* Fr2AsP2 (Fmmm, No. 69): GGA-PBEsol directional harmonic mean hole mass ⟨1/mh*⟩⁻¹ 0.614 m₀
* CaCdCu4 (F-43m, No. 216): vdW-DF3-opt2 formation energy per atom -0.2 eV/atom
* manganese telluride (P6_3mc, No. 186), fixed CdTe cell: PET-OMat-S (machine-learned potential) (remark: without LO-TO splitting) highest Γ-point phonon frequency 142 cm-1 [experiment: MnTe (F-43m): highest zone-centre phonon = 190 cm⁻¹ (film, 17 K, Raman scattering)]
* AtCl3 (Cmc2_1, No. 36): r2SCAN+D3(BJ) average volume per atom 32 Å³/atom
* PtAlGe (F-43m), on the lattice of PtAlSn: OFR2 density of states N(E) averaged over approximately EF ± 0.2 eV 0.369 states/eV per atom, mean Fermi speed 8.438 10⁵ m/s
* KRbLaYTe4 (P2/m, No. 10), +1.6% biaxial strain parallel to (001), zero out-of-plane strain: SOGGA lowest zone-center optical phonon frequency (negative if imaginary) 44.78 cm-1
* SrHSBr (P6_3mc, No. 186): HSE computed Eg (direct) 5.182 eV
* SrNiSi (P4/nmm): r²SCAN density of states N(E) averaged over approximately EF ± 0.2 eV 0.573 states/eV per atom
* AgBiF4 (I4_1/amd, No. 141), under biaxial strain of +1.6% in the (001) plane: HSE computed bandgap 5.0 eV
* InGa2N2As (P3m1), +1.2% biaxial strain in the (10-10) plane: HISS density of states N(E) averaged over approximately EF ± 0.2 eV 0.053 states/eV per atom, strain energy per atom 3.673 meV/atom, average in-plane stress (σxx + σyy)/2 (tensile > 0) 2.842 GPa
* BaCaPd2O6 (Amm2, No. 38): r²SCAN computed bandgap 0.8 eV
* AgCuSn (Cc, No. 9): GGA-PBEsol mean Sn-site bond distance (CN = 12) 2.911 angstrom
* ZrTi4VN6 (R3, No. 146): PET-OMat-S (machine-learned potential) lowest zone-center optical phonon frequency (negative if imaginary) 174.0 cm-1
* KB3S5 (P1, No. 1), +1.2% uniaxial deformation along [010]: BEEF-vdW strain energy per atom 1.108 meV/atom, uniaxial stress σ (positive in tension) 1.420 GPa
* CdSnS2 (P6_3mc, No. 186): rVV10 lowest zone-center optical phonon frequency (negative if imaginary) 19.03 cm-1
* Hg6S2SeTe3 (P3m1): Stillinger-Weber (force field) stiffness matrix element C44 15.53 GPa, ν_VRH 0.352, longitudinal sound speed in the polycrystalline material 2.963 km/s, transverse acoustic velocity vT in polycrystalline form 1.417 km/s, Debye temperature derived from elastic moduli 153.3 K
* Cd5OSe4 (I-4m2, No. 119): GGA-PBEsol formation energy per atom -0.6 eV/atom
* MgIn2Te4 (P-42m): MS2 electron effective mass m* 0.15 m₀
* Pb2Sb2O4BrCl (Amm2), -1.6% uniaxial strain along [001]: CHGNet 0.3.0 (machine-learned potential) (remark: doubtful: it relaxed to a cell whose proportions differ from the given one's by over 8%) strain energy per atom 0.294 meV/atom, uniaxial stress σ (positive in tension) -0.287 GPa
* ZrS3 (P21/m), -1.2% biaxial strain in the (001) plane: r2SCAN+D3(BJ) average volume per atom 20 Å³/atom
* TaRhNi4 (F-43m, No. 216): SevenNet-0 (machine-learned potential) formation energy per atom -0.3 eV/atom
* SrVNiAs2 (I-4m2, No. 119): r²SCAN (remark: without LO-TO splitting) highest Γ-point phonon frequency 317 cm-1
* ordered SnS0.25Se1.75 (P3m1, No. 156), fixed Pt4SSe7 cell: rVV10 (remark: without LO-TO splitting) highest Γ-point phonon frequency 292 cm-1
* ScSBr (C2/m, No. 12): HSE06+D3(BJ) formation energy per atom -2.1 eV/atom